Simulation summary

Fe3CoAs4 (Pm) / r²SCAN / average volume per atom: 13.9 Å³ per atom
LaThBiTe (No. 129) / r²SCAN / ΔEf: -1.16 eV/atom
Hf6Co2O (C2/m) / r²SCAN / maximum local magnetic moment: 0.85 Bohr magnetons / magnetization: 0.00 T / absolute spin polarisation at the Fermi level: 0.00 % / min(E_non-FM) − EFM: -10 meV per magnetic atom
β-NaVO3 (No. 62) / DD-r2SCANH / computed bandgap energy: 6.17 eV; vs experiment: NaVO3 (C2/c): band gap = 3.1 eV (powder, 295 K, diffuse reflectance)